First-principles data

With r2SCAN, over all directions, we obtain for NaLi5MgTe4 [C2/c] an effective mass of electrons of 0.43 m_0.
Calculations on the (001) face of Cu₂TaS₄ [I4̄2m, no. 121] with r2SCAN+D4 yield an E_vac − EF of 6.0 eV.
With r²SCAN, we obtain for PrCuGe₃ [Cmmm, no. 65] (remark: 4f levels left out) a calculated band gap of 0.0 eV.
Calculations on the (001) face of W₂Tc₃ [P4₂/mnm, no. 136] with r²SCAN yield an E_vac − EF of 4.7 eV.
Calculations on RbSc₇Ta₂B₁₆O₂ [R3̄m, no. 166] with r2SCAN+rVV10 yield a magnetization M of 0.0 μB/atom.
Calculations on the (011) face of TiVO₄(OH) [Pnma, no. 62] with r2SCAN+U+rVV10 yield a surface formation energy of 0.7 J m⁻².
Calculations on β''-alumina-type Na₂NiAl₁₀O₁₇ with r²SCAN yield a bulk modulus B of 158 GPa.
With HSE, we obtain for NaAc₅Se₈ [I4̄, no. 82] a calculated minimum direct energy gap of 2.76 eV.
With r2SCAN+rVV10, we obtain for Y₄ON₃ [R3̄m, no. 166] a surface energy for the energetically favored orientation and termination of 1.39 J m⁻² and a work function Φ for the most stable facet and termination of 2.51 eV.
Calculations on Mg₂TlSn₂As₅ [P4̄, no. 81] with r2SCAN+rVV10 yield a bulk modulus B of 53 GPa.
Calculations on CoGaO₃ [C2/m, no. 12] with HSE yield a calculated minimum direct energy gap of 3.61 eV.
Calculations on Na5Li(C2O4)3 [P-1] with r2SCAN+rVV10 yield an EST (hole) of 1.32 eV and a single-particle level of the hole polaron measured from the VBM of 3.28 eV.
Calculations on Ti₃N₂ [Cmcm, no. 63] with r²SCAN yield a shear elastic modulus of 97 GPa and a Young's modulus of 255 GPa.
Calculations on an interstitial H atom in Zr₂Pd₉Hg [P4/mmm, no. 123] with r²SCAN yield a binding energy of an extra hydrogen atom to the host lattice of 0.24 eV, a relaxation volume of one H interstitial of 2.2 Å^3 and a H-induced change in net cell magnetic moment (one atom added) of 0.00 μB.
With HSE, we obtain for Zn₂Ti₃O₈ [P3m1, no. 156] a magnetization M of 0.0 μB/atom.
Calculations on Ag₂Al₂TeS₃ [C2, no. 5] with HSEsol yield a calculated minimum direct energy gap of 2.55 eV, a bandgap calculated with spin–orbit coupling (SOC) of 2.49 eV, a density of 4.51 g/cm^3 and a formation energy ΔEcp relative to the most competing phases of 62 meV/atom.
Calculations on Sc₂Ga₄O₉ [C2/m, no. 12] with r²SCAN yield an E_form of -2.7 eV per atom.
With r²SCAN, we obtain for K₂Th₂Se₅ [Cmc2₁, no. 36] a magnetization M of 0.0 μB/atom.
With r2SCANh, we obtain for Zn₁₅Sn₈GeSi₈As₃₂ [P4̄, no. 81] an average volume per atom of 23 Å3/atom.
Calculations on BaAcSiO3N [Pnma] with r²SCAN yield a bulk modulus B of 105 GPa.
With r2SCAN+rVV10, we obtain for the (0001) surface of AgCdSb2Se3S2 [R3m] a surface formation energy of 0.2 J m⁻².
With r²SCAN, we obtain for Ca₈Mn₁₅SiBP₁₅ [P1, no. 1] a shear elastic modulus of 45 GPa and a Young's modulus of 110 GPa.
With r2SCAN+U, we obtain for Ba₄CuTi₃O₁₂ [C2/m, no. 12] a density of 5.91 g/cm^3 and a formation energy ΔEcp relative to the most competing phases of 30 meV/atom.
With DD-r2SCANH with spin-orbit coupling, we obtain for YCuI₄ [C2/m, no. 12] a DD-r²SCANH Eg(min. direct) − Eg(fundamental) of 0.00 eV.
Calculations on Tl₂Zn₃F₈ [C2/m, no. 12] with a hybrid's calculation of manganese's light (HSE06 ΔSCF on r2SCAN+U's structure, scaled to measurement) yield an Eem(Mn²⁺) of 2.06 eV.
With band alignment in G0W0 (on r2SCAN's bands), we obtain for the (100) face of ordered Mg₀.₅Zn₀.₅O [Pna2₁, no. 33] (remark: about 0.3 eV more on a face of like energy) a quasiparticle ionisation energy (IE) from G_0W_0 of 7.71 eV and an electron affinity χ of the lowest-energy surface from G_0W_0 of 2.94 eV.
With r²SCAN, we obtain for the (111̄) face of Cu₂In₂TeS₃ [C2, no. 5] a surface formation energy of 0.4 J m⁻².
With the study of a defect (r2SCAN+rVV10, against HSE06's band edges), we obtain for an interstitial H atom in Mg₂SnTe₂I₂ [R3̄m, no. 166] an E_form (mid-gap Fermi level, growth conditions favoring the defect) of 1.77 eV.
With r2SCAN+rVV10, we obtain for VOF₃ [Cmc2₁, no. 36] an E_form of -2.9 eV per atom.
Calculations on CrCo2 [P63/mmc] with revTPSS yield a magnetization M of 0.0 μB/atom.
Calculations on Cu₃Be₄Al₅O₁₆ [P1̄, no. 2] with r2SCAN+U yield a bulk modulus B of 224 GPa.
With derived from HSE06, and from the study of self-trapping (r2SCAN, with the carrier's self-interaction removed), with any spin-orbit correction, we obtain for K₅Ti₄O₆F₉ [P3̄m1, no. 164] a calculated band gap (including any spin-orbit correction) minus the self-trapped electron level depth of 2.93 eV.